Simulation summary

PBEsol run on Zn4Au in #71, at the lattice parameters of AuAg4 finished: lowest Γ-point phonon frequency excluding acoustic modes (imaginary reported as negative) = 21.24 cm⁻¹
HSE06 run on Al4RhTi in #65 finished: lowest Γ-point phonon frequency excluding acoustic modes (imaginary reported as negative) = -60.86 cm⁻¹
HSE06 run on MoRbF6 in #148 finished: lowest Γ-point phonon frequency excluding acoustic modes (imaginary reported as negative) = -194.0 cm⁻¹
MACE-MPA-0 (machine-learned potential) run on CdMnTe2 in Pmm2, on the lattice of CdZnTe2 finished: lowest Γ-point phonon frequency excluding acoustic modes (imaginary reported as negative) = 21.44 cm⁻¹
PBEsol run on β-Ge3N4 in P63/m, +2.4% shear strain between [1-100] and [11-20] finished: lowest Γ-point phonon frequency excluding acoustic modes (imaginary reported as negative) = 104.8 cm⁻¹, one-third of the trace of the high-frequency dielectric tensor = 5.191, n∞ (orientational average) = 2.278; vs experiment: unstrained Ge3N4 (Fd-3m): refractive index 2.4 (Brillouin scattering combined with laser ultrasonics)
r2SCAN run on Fe3Mn in #221 finished: lowest Γ-point phonon frequency excluding acoustic modes (imaginary reported as negative) = 200.9 cm⁻¹
PET-OMat-S+D3(BJ) (machine-learned potential) run on MgGe2O5 in #63 finished: lowest Γ-point phonon frequency excluding acoustic modes (imaginary reported as negative) = 112.5 cm⁻¹, directionally averaged lattice thermal conductivity κL at 300 K = 5.996 W/(m K), orientation-averaged phonon thermal conductivity at 300 K for isotopically pure material = 6.048 W/(m K)
PET-OMat-S (machine-learned potential) run on SnScAl2 in #123 finished: lowest Γ-point phonon frequency excluding acoustic modes (imaginary reported as negative) = 113.7 cm⁻¹
PET-MAD-S 1.6+D3(BJ) (machine-learned potential) run on beta-V2O5 in P21/m finished: lowest Γ-point phonon frequency excluding acoustic modes (imaginary reported as negative) = 97.21 cm⁻¹
r2SCAN run on Ta3AlC2 in P63/mmc, at 8 GPa finished: lowest Γ-point phonon frequency excluding acoustic modes (imaginary reported as negative) = 53.24 cm⁻¹
r2SCAN run on Cu4Zn5 in #139, at p = 16 GPa finished: lowest Γ-point phonon frequency excluding acoustic modes (imaginary reported as negative) = 128.2 cm⁻¹
HSE06 run on BaSrPtSi in R3m finished: lowest Γ-point phonon frequency excluding acoustic modes (imaginary reported as negative) = 64.40 cm⁻¹
LDA run on AlB2-type ScB2 in P6/mmm, +0.8% biaxial strain in the (0001) plane finished: lowest Γ-point phonon frequency excluding acoustic modes (imaginary reported as negative) = 431.7 cm⁻¹
r2SCAN+D3(BJ) run on ordered In0.75Ga0.25Se in #160, (0001) biaxial strain, ε = -1.5% finished: lowest Γ-point phonon frequency excluding acoustic modes (imaginary reported as negative) = 16.77 cm⁻¹
PBEsol run on VIr in P4/mmm, on the lattice of VNi finished: lowest Γ-point phonon frequency excluding acoustic modes (imaginary reported as negative) = 248.5 cm⁻¹
HSE06+D3 run on SiH3Cl in Cmc21, at 4 GPa finished: lowest Γ-point phonon frequency excluding acoustic modes (imaginary reported as negative) = 72.82 cm⁻¹
PBEsol run on Ba2SrPbS4 in P2/m, on the lattice of Ba2SrPbSe4 finished: lowest Γ-point phonon frequency excluding acoustic modes (imaginary reported as negative) = -25.42 cm⁻¹, one-third of the trace of the high-frequency dielectric tensor = 5.927, n∞ (orientational average) = 2.434
PBEsol run on Ta4CN3 in #35 finished: lowest Γ-point phonon frequency excluding acoustic modes (imaginary reported as negative) = 159.8 cm⁻¹, total EPC strength λ = 0.282, mean free path le of conduction electrons at 300 K = 7.048 nm
HSE06 run on CoTi3 in #71, +3% [100]/[001] shear strain finished: lowest Γ-point phonon frequency excluding acoustic modes (imaginary reported as negative) = 156.7 cm⁻¹
HSE06 run on GaRh2Ba in #166 finished: lowest Γ-point phonon frequency excluding acoustic modes (imaginary reported as negative) = 38.31 cm⁻¹
MACE-MPA-0 (machine-learned potential) run on inverse perovskite InTi3N, +3% [001] uniaxial strain finished: lowest Γ-point phonon frequency excluding acoustic modes (imaginary reported as negative) = 120.0 cm⁻¹
PET-OMat-S (machine-learned potential) run on Ti4PAsBi2 in #10 finished: lowest Γ-point phonon frequency excluding acoustic modes (imaginary reported as negative) = 64.60 cm⁻¹
PET-MAD-S 1.6 (machine-learned potential) run on HgAg2GeSe2Te2 in #42, [100] axis strained by +3%, remaining dimensions unchanged finished: lowest Γ-point phonon frequency excluding acoustic modes (imaginary reported as negative) = 14.44 cm⁻¹
PET-OMAD-S (machine-learned potential) run on Hf2GaAl3 in R-3m finished: lowest Γ-point phonon frequency excluding acoustic modes (imaginary reported as negative) = 106.7 cm⁻¹
r2SCAN+D3(BJ) run on CS14 in #166, at p = 3 GPa finished: lowest Γ-point phonon frequency excluding acoustic modes (imaginary reported as negative) = 37.38 cm⁻¹
PBEsol run on LiSe8 in #5 finished: lowest Γ-point phonon frequency excluding acoustic modes (imaginary reported as negative) = 28.53 cm⁻¹
MACE-MPA-0 (machine-learned potential) run on AgAuRhY in #47 finished: lowest Γ-point phonon frequency excluding acoustic modes (imaginary reported as negative) = 90.94 cm⁻¹
r2SCAN run on Sr2SiO4 in #139, at the lattice parameters of Ca2SiO4 finished: lowest Γ-point phonon frequency excluding acoustic modes (imaginary reported as negative) = 176.4 cm⁻¹, one-third of the trace of the high-frequency dielectric tensor = 3.588, n∞ (orientational average) = 1.894, ne − no = 0.010; vs experiment: unstrained Sr2SiO4 (P21/c): refractive index 1.7275 (at 589 nm, least principal value, immersion)
r2SCAN run on Cu4K4SeS3 in #44, (010) biaxial strain, ε = -2.4% finished: lowest Γ-point phonon frequency excluding acoustic modes (imaginary reported as negative) = 60.69 cm⁻¹
HSE06+D3(BJ) run on SNF in #114, at p = 4 GPa finished: lowest Γ-point phonon frequency excluding acoustic modes (imaginary reported as negative) = 71.25 cm⁻¹
rVV10 run on Sn2TiSiO6 in R3 finished: lowest Γ-point phonon frequency excluding acoustic modes (imaginary reported as negative) = 109.0 cm⁻¹
PET-OMat-S (machine-learned potential) run on SnZr3 in #63 finished: lowest Γ-point phonon frequency excluding acoustic modes (imaginary reported as negative) = 71.54 cm⁻¹